When NbTa$_2$C$_2$Si (P-3m1) is calculated with MACE-MPA-0 (machine-learned potential), the volume is 13 Å³ per atom.
We ran MEAM (force field) on face-centered cubic palladium (pressurized to 4.5 GPa) and found that its volume is 14 Å³ per atom. As measured, Pd (Fm-3m) at ambient pressure has a volume of 14.71 Å³/atom (diffraction).
We ran PET-OMat-S (machine-learned potential) on FePtPd$_2$ (Fm-3m) (pressurized to 4 GPa) and found that its volume is 15 Å³ per atom.
We ran PET-OMat-S (machine-learned potential) on ordered In0.25Ga0.25Al0.5P (#8) (-1.5% biaxial strain in the (001) plane) and found that its volume is 22 Å³ per atom.
When W4SeTe7 (P3m1) (+1% biaxial strain in the (0001) plane) is calculated with rev-vdW-DF2, the volume is 25 Å³ per atom.
We ran GGA-PBEsol on Ga$_3$P$_2$N (Cc) and found that its volume is 17 Å³ per atom.
We ran r²SCAN on L12 CuNi$_3$ (pressurized to 2 GPa) and found that its volume is 11 Å³ per atom.
When monoclinic lanthanum orthotantalate (uniaxial strain ε = -0.75% along [100]) is calculated with GGA-PBEsol, the volume is 13 Å³ per atom. When unstrained LaTaO4 (P21/c) is measured, the volume is 13.59 Å³/atom (diffraction).
When MoFe2Al (I4/mmm) (-4.5% biaxial strain in the (001) plane) is calculated with GGA-PBE, the volume is 12 Å³ per atom.
When TaMoS$_4$ (P-6m2) (+2.4% (0001) biaxial strain) is calculated with PBE+D3(BJ), the volume is 19 Å³ per atom.
We ran GGA-PBE on Sn$_2$Te$_2$SeS (Pm) and found that its volume is 31 Å³ per atom.
When In$_3$Sc$_2$AlN$_6$ (P31m) is calculated with PET-OMat-S (machine-learned potential), the volume is 15 Å³ per atom.